NiRhCo$_2$ (P3m1)
functional: vdW-DF-cx
remark: doubtful: it includes the strain energy of another functional's geometry
formation energy: 0.1 eV/atom

ScGe$_2$SbSe$_5$ (P3m1)
functional: rVV10
remark: doubtful
mean electron effective mass: 0.54 m_e

LAO (R3m)
functional: r2SCAN
remark: doubtful: it includes the strain energy of another functional's geometry
formation energy: -2.6 eV/atom
experiment: La2Al2O6 (R-3c): formation enthalpy -3588 kJ/mol (298 K)

tetragonal Ba₂RuSnO₆ (P4/mmm, no. 123), +2% uniaxial strain parallel to [100]
functional: PBE
net magnetic moment: 0.2 μB/atom

Hf2ZrN2 (R-3m), -1.2% biaxial strain in the (10-10) plane
functional: PET-OMAD-S (machine-learned potential)
energy relative to the unstrained cell: 4.800 meV/atom
mean in-plane stress, positive in tension: -4.769 GPa

silica (Cc), [010] axis strained uniaxially by -1.2%
functional: PBEsol
volume: 15 Å³/atom
experiment: unstrained SiO2 (Cc): volume 14.65 Å³/atom (diffraction)

BaCaTi2O6 (P4/mmm)
functional: PBEsol
formation energy: -3.2 eV/atom

Mg$_3$SSe$_2$ (I$\bar{4}$m2)
functional: SevenNet-0 (machine-learned potential)
bulk modulus: 48 GPa

IrAgGa6 (P-6m2), at 2 GPa
functional: PBEsol
density of states within about 0.2 eV of the Fermi level: 0.391 states/eV per atom

Ge$_2$Si (I$\bar{4}$m2), -2% (110) biaxial strain
functional: PBEsol
volume: 21 Å³/atom

BaFeVF7 (C2)
functional: PBE+U
net magnetic moment: 0.0 μB/atom

Zn$_4$S$_2$SeTe (P3m1), [0001] axis strained uniaxially by +3%
functional: Stillinger-Weber (force field)
volume: 23 Å³/atom

Li$_4$In$_2$GaSb (R$\bar{3}$m)
functional: WC
density of states within about 0.2 eV of the Fermi level: 0.313 states/eV per atom

molybdenum sesquisulfide (P2$_1$/m), -2.4% (100) biaxial strain
functional: PBE
volume: 16 Å³/atom
experiment: unstrained Mo2S3 (P21/m): volume 16.48 Å³/atom (diffraction)

Li$_2$TaAsO$_6$ (R$\bar{3}$), lattice fixed to that of Li$_2$TaNbO$_6$
functional: PW91
calculated band gap: 2.2 eV

CuAu-ordered GaAlAs2 (P-4m2)
functional: HSE06@PBE
calculated band gap: 1.6 eV

GaY$_2$N$_3$ (P3m1)
functional: PBE
elastic constant C13: 97.83 GPa
elastic constant C33: 130.3 GPa
elastic constant C44: 45.44 GPa

ordered GaP$_{0.5}$Sb$_{0.5}$ (R3m), lattice fixed to that of In$_2$PSb
functional: MACE-MPA-0 (machine-learned potential)
remark: without LO-TO splitting
highest zone-center phonon frequency: 262 cm-1

PdNi$_3$Ge$_2$Si$_2$ (Pm)
functional: PET-OMat-S (machine-learned potential)
bulk modulus: 142 GPa

rutile TiO2 (P42/mnm), +1.5% biaxial strain in the (100) plane
functional: PBEsol
energy relative to the unstrained cell: 4.444 meV/atom
mean in-plane stress, positive in tension: 4.852 GPa

Ge$_7$Si$_5$ (Cm)
functional: PBEsol
shortest distance from Ge to its first shell of neighbours: 2.403 Å
longest distance from Ge to its first shell of neighbours: 2.462 Å

Na$_2$TaNbO$_6$ (Pm)
functional: PBEsol
mean distance from the Na site to its 12 nearest neighbours: 2.800 Å

kesterite CZTS, +3% (001) biaxial strain
functional: r2SCAN
strain normal to the (001) plane: -3.760 %

KLaTi$_2$O$_6$ (P4/mmm)
functional: LDA
calculated band gap: 1.8 eV